Simulation summary

According to r2SCAN+D4, NbSe3 (P21/m, no. 11) has a bulk modulus K of 41 GPa.

At the r2SCAN+rVV10 level, LuRh3B (Pm-3m) shows a ρ_calc of 11.67 g/cm^3, a signed distance to the hull of all other phases (positive above) of -50 meV per atom, a cohesive energy E_c of 6.52 eV atom⁻¹ and a DOS at the Fermi level of 0.63 per eV per atom.

According to r2SCAN+U+rVV10, SrFe2(P2O7)2(110) (P-1, no. 2) has an E_surf of 1.23 J m-2.

According to r²SCAN, TaPt (P4/mmm) has an elastic shear modulus of 129 GPa and a tensile modulus of 333 GPa.

At the a search for surface states (r2SCAN) level, wurtzite-stannite Cu2MgSiSe4 shows a theoretical intrusion of empty surface bands into the bulk gap of 0.00 eV, a theoretical in-gap extent of occupied surface states above the bulk VBM of 0.00 eV and a theoretical energy range of the band gap covered by surface states of 0.00 eV.

At the r²SCAN level, Co4Ga3Sn (R-3m, no. 166) shows a ρ_calc of 9.29 g/cm^3, a signed distance to the hull of all other phases (positive above) of 96 meV per atom, a cohesive energy E_c of 3.88 eV atom⁻¹ and a DOS at the Fermi level of 0.28 per eV per atom.

At the r2SCAN+rVV10, harmonic level, CuC2N3 (Cmcm) shows a minimum optical phonon frequency at q = 0 (r2SCAN, imaginary given as negative) of 14 1/cm, a highest Γ-point phonon frequency without LO-TO splitting (r2SCAN) of 2397 1/cm, a r2SCAN frequency of the softest cell-doubling mode (imaginary shown as negative) of 6 1/cm, a frequency of the most unstable phonon mode from r2SCAN (negative, or 0 if all modes are stable) of 0 1/cm, a maximum phonon frequency (r2SCAN) of 2397 1/cm and a ⟨ω_ph⟩ (r2SCAN) of 613 1/cm. In experiments on it, the highest zone-centre phonon is 2294 cm⁻¹ (powder, Raman and infrared spectroscopy).

According to r2SCAN+rVV10, ZnMnB4C16N16 (P-3m1, no. 164) has an elastic shear modulus of 8 GPa and a tensile modulus of 20 GPa.

At the r²SCAN level, UWSi (Pnma, no. 62) shows an elongation of the Wulff polyhedron of 1.02, a flatness of the equilibrium crystal habit of 1.03, a largest {hkl} Wulff area fraction of 37 %, a Wulff-shape surface energy Σγ_hkl A_hkl/ΣA_hkl of 2.08 J m-2, an E_f of a 5 nm nanoparticle of -0.015 eV atom⁻¹ and an ECS sphericity of 0.95.

At the r2SCAN+U level, Na3Co(CO3)(PO4) (P21/m) shows a maximum local magnetic moment of 2.61 μB, a μ_0M_s of 0.00 T and a lowest energy among non-FM spin configurations, referenced to FM of -2 meV per magnetic atom.

According to r²SCAN, NiRuCuSi (F-43m, no. 216) has a net spin moment of 0.00 μB/atom.

According to r2SCANh, a neutral Se vacancy in GaGeSe (R-3m) has a total magnetic moment difference (cell with one vacancy minus perfect cell) of 0.00 μB.